DFT results

Compound & Symmetry & System & Theory & Remark & Result & lab value \\
\hline
Ge2Au2Te5 & P-3m1 & fixed Ge2Sc2Te5 cell & LDA & - & DOS within ~0.2 eV of EF 0.625 states/eV per atom & - \\
Ga2AlAs3 & Imm2 & -0.8% biaxial strain in the (001) plane & PET-OMat-S (machine-learned potential) & - & E(ε) − E(0) 1.017 meV per atom; direction-averaged in-plane stress σip (positive for tension) -0.856 GPa & - \\
ordered Sn0.2Ge0.8Se & R3m & - & PET-OMat-S (machine-learned potential) & - & cell volume per atom 24.8 Å³ per atom & - \\
BiPO4 (bismuth(III) phosphate) & Cmcm & - & PBEsol & - & cell volume per atom 13.3 Å³ per atom & BiPO4 (P21/m): volume = 13.44 Å³/atom (diffraction) \\
GaLiSSe & - & sheet, fixed InGaSSe cell & PBE+D4 & doubtful & VBM depth below vacuum 3.35 eV & - \\
2H-tungsten(IV) selenide & P63/mmc & +2% (0001) biaxial strain & PBE+D3(BJ) & - & out-of-plane strain ε⊥ for the (0001) orientation -0.747 % & - \\
RuNbO4 & Cmmm & +0.5% (010) biaxial strain & r2SCAN & - & unit-cell parameter a 6.541 angstrom; length of lattice vector b 6.591 angstrom; unit-cell edge length c 3.142 angstrom; volumetric mass density 6.326 g cm⁻³; average nearest-neighbor distance 2.007 angstrom; shortest O–neighbor distance in the first coordination shell 1.994 angstrom & - \\
CuCoZr4 & I422 & - & rev-vdW-DF2 & doubtful: it includes the strain energy of another functional's geometry & formation energy per atom -0.20 eV per atom & - \\